Na<sub>3</sub>CuO<sub>3</sub> in P4<sub>2</sub>/mnm, biaxially strained by +0.75% in the (110) plane / GGA-PBEsol (remark: doubtful) / orientationally averaged effective hole mass (harmonic average): 8.359 mₑ
GeSi<sub>3</sub> in Pmn2<sub>1</sub>, biaxially strained by -1.5% in the (001) plane / GGA-PBEsol / orientationally averaged effective hole mass (harmonic average): 0.186 mₑ / E<sub>strain</sub>: 4.869 meV atom⁻¹ / mean in-plane stress σ<sub>∥</sub> (positive = tensile): -2.526 GPa
HgZn<sub>2</sub>S<sub>3</sub> in P3m1, biaxially strained by -1% in the (0001) plane / r²SCAN / orientationally averaged effective hole mass (harmonic average): 0.455 mₑ / E<sub>strain</sub>: 1.632 meV atom⁻¹ / mean in-plane stress σ<sub>∥</sub> (positive = tensile): -1.172 GPa
CdZnGe2O6 in R3 / PW91 (remark: doubtful) / orientationally averaged effective hole mass (harmonic average): 2.447 mₑ
ScTaO<sub>4</sub> in I4<sub>1</sub>/a, applied [110]–[001] shear of +2.25% / r²SCAN / orientationally averaged effective hole mass (harmonic average): 1.773 mₑ / E<sub>strain</sub>: 0.236 meV atom⁻¹ / σ<sub>shear</sub>: 0.282 GPa
CdSiO<sub>3</sub> in Imm2, with the lattice vectors of ZnSiO<sub>3</sub> / r²SCAN / orientationally averaged effective hole mass (harmonic average): 0.946 mₑ
β-tridymite SiO<sub>2</sub>, biaxially strained by +1.6% in the (10-10) plane / GLLB-SC (remark: doubtful) / orientationally averaged effective hole mass (harmonic average): 1.783 mₑ
YBO<sub>3</sub> in Pm-3m / GGA-PBEsol / orientationally averaged effective hole mass (harmonic average): 0.695 mₑ
HgSe in P3221 / GLLB-SC / orientationally averaged effective hole mass (harmonic average): 2.998 mₑ; vs lab value: HgSe (zinc blende, F-43m): hole mass = 0.78 m_e
CdGa<sub>2</sub>S<sub>4</sub> in Fd-3m / LDA / orientationally averaged effective hole mass (harmonic average): 0.644 mₑ; vs lab value: CdGa2S4 (I-4): hole mass = 0.59 m_e (single crystal, 10 K, analysis of measured exciton spectra)
Si<sub>2</sub>GeN<sub>4</sub> in P2<sub>1</sub>/m, +1% [010] uniaxial strain / PBE+D3(BJ) / orientationally averaged effective hole mass (harmonic average): 1.103 mₑ
Sc3In2N5 in I4/mmm / GGA-PBE (remark: doubtful) / orientationally averaged effective hole mass (harmonic average): 0.496 mₑ
YB<sub>3</sub>O<sub>6</sub> in Ibam, biaxially strained by +2.4% in the (100) plane / r²SCAN / orientationally averaged effective hole mass (harmonic average): 2.109 mₑ / E<sub>strain</sub>: 13.71 meV atom⁻¹ / mean in-plane stress σ<sub>∥</sub> (positive = tensile): 8.910 GPa
CrAlO<sub>2</sub>Cl<sub>2</sub> in Pmm2, +1.5% [010] uniaxial strain / rev-vdW-DF2 (remark: doubtful) / orientationally averaged effective hole mass (harmonic average): 1.096 mₑ
NaBiS<sub>2</sub> in I4<sub>1</sub>/amd, biaxially strained by +1% in the (001) plane / r²SCAN / orientationally averaged effective hole mass (harmonic average): 0.163 mₑ / E<sub>strain</sub>: 2.235 meV atom⁻¹ / mean in-plane stress σ<sub>∥</sub> (positive = tensile): 1.544 GPa
BeCd<sub>3</sub>S<sub>3</sub>Se in R3m / RPBE / orientationally averaged effective hole mass (harmonic average): 0.389 mₑ
β-Sn<sub>3</sub>N<sub>4</sub> in P6<sub>3</sub>/m / r2SCAN+rVV10 (remark: doubtful) / orientationally averaged effective hole mass (harmonic average): 2.505 mₑ
MgSnO2 in P4mm, on the lattice of CdSnO2 / LDA / orientationally averaged effective hole mass (harmonic average): 1.098 mₑ
Tl<sub>2</sub>BiSbTe<sub>4</sub> in C2/m / r²SCAN / orientationally averaged effective hole mass (harmonic average): 0.138 mₑ
Ga<sub>5</sub>Al<sub>3</sub>Se<sub>8</sub> in P3m1, biaxially strained by -1% in the (0001) plane / r2SCAN+rVV10 / orientationally averaged effective hole mass (harmonic average): 0.430 mₑ
S3Cl2 in P21/c / r2SCAN+D3(BJ) (remark: doubtful) / orientationally averaged effective hole mass (harmonic average): 1.525 mₑ
K2GeBr6 in P21/c / PBE+D3(BJ) (remark: doubtful) / orientationally averaged effective hole mass (harmonic average): 1.533 mₑ
BiSb3SeTe5 in Cm / r2SCAN+rVV10 (remark: doubtful: the gap is so narrow that the bands may be inverted) / orientationally averaged effective hole mass (harmonic average): 0.111 mₑ
Ca2H3AsO6 in P-62m / PBEsol+D3(BJ)-ATM (remark: doubtful) / orientationally averaged effective hole mass (harmonic average): 1.024 mₑ
TiSiC<sub>2</sub> in P3m1, biaxially strained by +1% in the (0001) plane / r²SCAN / orientationally averaged effective hole mass (harmonic average): 0.662 mₑ / E<sub>strain</sub>: 2.519 meV atom⁻¹ / mean in-plane stress σ<sub>∥</sub> (positive = tensile): 3.903 GPa
InGaSeTe in Ima2 / r²SCAN / orientationally averaged effective hole mass (harmonic average): 0.317 mₑ
SrScGaO<sub>4</sub> in I4mm / GGA-PBE / orientationally averaged effective hole mass (harmonic average): 1.652 mₑ
Ti<sub>3</sub>N<sub>2</sub>O<sub>3</sub> in Cmc2<sub>1</sub>, biaxially strained by +0.8% in the (001) plane / GGA-PBE / orientationally averaged effective hole mass (harmonic average): 1.770 mₑ / E<sub>strain</sub>: 1.662 meV atom⁻¹ / mean in-plane stress σ<sub>∥</sub> (positive = tensile): 2.960 GPa
Sc<sub>2</sub>InGaSe<sub>6</sub> in R3, biaxially strained by +1% in the (0001) plane / GLLB-SC / orientationally averaged effective hole mass (harmonic average): 0.734 mₑ
hexagonal GaN, (0001)-plane biaxial strain: +2%, cell clamped out of plane / r²SCAN / orientationally averaged effective hole mass (harmonic average): 0.385 mₑ / E<sub>strain</sub>: 13.41 meV atom⁻¹ / mean in-plane stress σ<sub>∥</sub> (positive = tensile): 9.036 GPa; vs lab value: unstrained GaN (P63mc): hole mass = 0.6 m_e (density-of-states)
4H-Si in P63/mmc, +3% biaxial strain in the (11-20) plane, other dimensions held / rSCAN / orientationally averaged effective hole mass (harmonic average): 0.245 mₑ; vs lab value: unstrained Si (diamond, Fd-3m): hole mass = 0.5 m_e (298 K)
GeSiO4 in P21, +3% biaxial strain in the (001) plane, other dimensions held / GGA-PBEsol / orientationally averaged effective hole mass (harmonic average): 2.511 mₑ